First-principles data

RuNiPt2 [Fm-3m]
functional: LDA (VWN)
density of states within about 0.2 eV of the Fermi level: 1.422 states/eV per atom
mean Fermi velocity: 2.519 10⁵ m/s
spin polarisation near the Fermi level: -15.07 %
largest spin moment on one atom: 0.969 μB

BaHfSb2 [R-3m]
functional: DFT-LDA
volume: 30.0 Å³ per atom

ordered NbSe1.5Te0.5 [P-6m2]
functional: r2SCAN+D3(BJ)
bulk modulus: 40 GPa

NaBaIrH6 [F-43m]
functional: revTPSS
volume: 12.9 Å³ per atom

CdZnSnSe4 [I-4], (001)-plane biaxial strain: +1%
functional: DFT (PBEsol)
remark: doubtful
mean electronic relative permittivity: 8.718
long-wavelength refractive index (mean over directions): 2.953

Ca4H5F3 [P-43m]
functional: r2SCANh
remark: doubtful: it includes the strain energy of another functional's geometry
energy of mixing from CaF2 and CaH2 in the Fm-3m structure: 5.726 meV/atom

Hg7Sn [Fm-3m]
functional: MACE-MPA-0 (machine-learned potential)
elastic constant C11: 22.69 GPa
elastic constant C12: 22.45 GPa
elastic constant C44: 3.15 GPa

LuTiN2 [R-3m]
functional: r2SCAN-L
formation energy: -1.86 eV per atom

ordered InGa0.5Al0.5O3 [P-6m2], at 20 GPa
functional: DFT (PBEsol)
remark: without LO-TO splitting
highest zone-center phonon: 822 cm⁻¹

NbPt [P4/mmm], lattice parameters set to NbRh values
functional: DFT-LDA
density of states within about 0.2 eV of the Fermi level: 0.669 states/eV per atom
mean Fermi velocity: 6.128 10⁵ m/s

ordered ZrSe0.75S1.25 [Cm]
functional: r2SCAN+D3(BJ)
mean distance from S to its 3 nearest neighbours: 2.566 Å
mean distance from Se to its 3 nearest neighbours: 2.685 Å

Sr4Cl3FAt4 [I-42m]
functional: DD-r2SCANH
calculated band gap: 5.23 eV

La2NiO2 [I4/mmm], lattice parameters set to La2NiN2 values
functional: HSE06 hybrid DFT
remark: without LO-TO splitting
highest zone-center phonon: 541 cm⁻¹

Ti2Sn3S7Se3 [P3m1], -0.75% [11-20] uniaxial strain
functional: r2SCAN+D3(BJ)
remark: doubtful
calculated band gap: 0.24 eV

ordered CaS0.25Se0.75 [Cmmm], (001)-plane biaxial strain: -1.2%
functional: r2SCAN+D4
calculated smallest direct gap: 2.467 eV

ZrIrGa5 [P4/mmm]
functional: DFT (PBEsol)
phonon-limited resistivity at 300 K: 27.9 μΩ cm

cubic CdSe [F-43m], (110)-plane biaxial strain: +2%
functional: AM05
volume: 29.3 Å³ per atom
lab value: unstrained CdSe (P63mc): volume 28.05 Å³/atom (diffraction)

ClF [P21/c], at 3 GPa
functional: HSE06+D3
remark: without LO-TO splitting
highest zone-center phonon: 776 cm⁻¹

Ti5Mo [P-3m1]
functional: r2SCAN meta-GGA
volume: 16.6 Å³ per atom

ZnGdPtGe2 [I-4m2]
functional: HSE06 hybrid DFT
calculated band gap: 0.00 eV

LaZrCo2Pb2 [P-3m1]
functional: vdW-DF-cx
remark: doubtful: it includes the strain energy of another functional's geometry
formation energy: -0.31 eV per atom

Ag4HfTe3S [Cm]
functional: HSE06 hybrid DFT
lowest optical phonon at the zone centre (negative if imaginary): 27.31 cm⁻¹

ordered Mg0.25Cd0.25Zn0.5Te0.25Se0.75 [Cm], shear strain of +2.25% between the [010] and [001] directions
functional: DFT (PBEsol)
remark: doubtful
static dielectric constant: 10.1

ordered Hg0.4Zn0.6Se0.8Te0.2 [R3m], at 2 GPa
functional: r2SCANh
calculated band gap: 0.74 eV

ordered LaYP0.5Sb0.5Bi [P2/m], (100)-plane biaxial strain: +1.2%
functional: DFT (PBEsol)
density of states within about 0.2 eV of the Fermi level: 0.177 states/eV per atom
energy relative to the unstrained cell: 2.293 meV/atom
mean in-plane stress, positive in tension: 1.016 GPa

alpha-Bi2SeO5, (001)-plane biaxial strain: +1.5%
functional: SevenNet-l3i5+D3(BJ) (machine-learned potential)
volume: 16.3 Å³ per atom
lab value: unstrained Bi2SeO5 (Aem2): volume 15.91 Å³/atom (293 K, diffraction)

TaTiMn [Imma]
functional: DFT (PBEsol)
remark: doubtful: it relaxed to a cell whose proportions differ from the given one's by over 8%
lowest optical phonon at the zone centre (negative if imaginary): 111.3 cm⁻¹

TlGa3Al2P6 [P3m1]
functional: GFN1-xTB (tight binding)
volume: 23.5 Å³ per atom

ordered AlAs0.6Sb0.4 [Imm2], (001)-plane biaxial strain: +2%
functional: HSE06 hybrid DFT
calculated smallest direct gap: 1.432 eV

Mg3Sc4Ir [P4/mmm]
functional: r2SCAN meta-GGA
density: 4.262 g/cm³
mean distance to the nearest neighbour: 3.009 Å
lattice constant a: 3.293 Å
lattice constant c: 15.99 Å
mean distance from the Ir site to its 8 nearest neighbours: 2.794 Å

half-Heusler ErPtBi
functional: HSE06 hybrid DFT
density of states within about 0.2 eV of the Fermi level: 0.030 states/eV per atom
spin polarisation near the Fermi level: -8.45 %
largest spin moment on one atom: 3.022 μB

K2NaOBr [P4/mmm]
functional: DFT (PBEsol)
volume: 24.8 Å³ per atom